Compound & Symmetry & Case & Method & Remark & Result & observed \\
\hline
surface reaction CHCHCH_ads → C2H2_ads + CH_ads at the Al-terminated (001) surface of θ-CuAl2 & - & - & r²SCAN+rVV10//rev-vdW-DF2 & not checked against measurements & ΔE of reaction with adsorbates at infinite separation -0.09 eV & - \\
Si2N2O & Cmc21 & O on N's site next to interstitial H, charge -1, spin 1/2, about C1 symmetry, nucleus: O with 2 Si at 1.63 Å, part of the defect, 3.88 Å from the atom with the most spin & r²SCAN on HSE06 geometries & this charge is never the stable one; in a test radical the isotropic part was over 25% off the all-electron value & isotropic ¹⁷O hyperfine constant A_iso -2.56 MHz; electron–nuclear dipolar coupling constant T for ¹⁷O (A∥ = A_iso + 2T) -0.34 MHz & - \\
HCl/β-Si3N4(10-10) (3.0 molecules nm⁻² adsorbed on the clean surface) & - & 1.32 nm² cell & HSE06//r²SCAN+rVV10 & a rebuilt layer, which a real surface needn't reach & change in vacuum level on surface modification, aligned to the potential in the slab interior -0.44 eV & - \\
amorphous In-Ga oxide (In:Ga = 3:1) & - & O atom (bonded to 2 In and 2 Ga at 1.86 to 2.20 Å), defect-free, quenched sample 3 & HSE06 on r²SCAN geometries & such values missed their lab check; a learned potential made the glass & ¹⁷O quadrupolar coupling constant C_Q 1.99 MHz & - \\
the gas-phase reaction P(OEt)3 → P(OH)(OEt)2 + C2H4 & - & - & transition-state theory on ωB97M(2)//PBE0-D3(BJ) & not checked against measurements & base-10 logarithm of the high-pressure limiting rate constant (in s⁻¹) at 200 °C -14.7; base-10 logarithm of the high-pressure limiting rate constant (in s⁻¹) at 300 °C -9.8; base-10 logarithm of the high-pressure limiting rate constant (in s⁻¹) at 400 °C -6.3 & - \\
ruthenium monosilicide (RuSi) & Pm-3m & freestanding nanowire (growth direction [110], diameter 0.48 nm), 6 atoms per repeat, as Ru3Si3 & DFT-r2SCAN & - & average relaxation-induced bond strain with respect to the ideal as-cut geometry -5.6 %; maximum internuclear distance across the wire 3.7 Å & - \\
ScIrGe & Pnma & axes b < a < c & DFT-r2SCAN & - & lattice constant a 6.492 Å; b 4.132 Å; c-axis length 7.451 Å & a = 6.453 Å (Guinier powder X-ray diffraction, on the paper's own axes) \\
gaseous SbF4⁻ & - & singlet, anion of: antimony tetrafluoride & ωB97X-D3(BJ) & - & Hirshfeld atomic charge of Sb 0.42 e; Hirshfeld q_min(F) -0.40 e; most positive F net atomic charge by Hirshfeld partitioning -0.31 e & - \\
the reactant complex of the gas-phase ligand exchange Ru(EtCp)2 + AlCl3 → Ru(EtCp)Cl + Al(EtCp)Cl2 & - & singlet & PBE0-D3(BJ)//ωB97X-D3(BJ) & not checked against measurements & enthalpy relative to the separated reactants at 298 K -77.8 kJ mol⁻¹ & - \\
Br-adsorbed Ru(0001) (θ = 4.0 Br/nm², initially adsorbate-free surface) & - & reaction 1/2 Br2(g) → Br(surface), 0.76 nm² cell & r²SCAN+rVV10 & this method missed its lab check & cumulative average reaction energy up to this coverage, starting from zero -2.77 eV; average reaction energy from 1.3 per nm² to this coverage -2.78 eV & - \\
a Ga dangling bond (backed by three N) near the interface of SiO2 on the polar faces of Al0.25Ga0.75N & - & 0.5 Å into the Al0.25Ga0.75N from interface 1, the metal face, (0001), of Al0.25Ga0.75N against SiO2 & HISS & one site in one model; the same calculation in HSE06 failed its lab check on Si and SiC & effective U for charge state 0 0.64 eV & - \\
Si substituting for Sc at the Σ3 (112)[1-10] symmetric tilt grain boundary in L12 Al3Sc & - & 1.22 solute atoms per nm² & r²SCAN + Landauer transport & this method missed its lab check on pure metals' clean boundaries; may not be converged & excess specific resistance relative to the clean boundary -0.020 fΩ m²; resistance-area product 1.76 fΩ m²; ⟨R⟩, average electron reflection probability 49.7 %; Landauer conductance per unit area 0.2825 ×10¹⁵ S/m² & - \\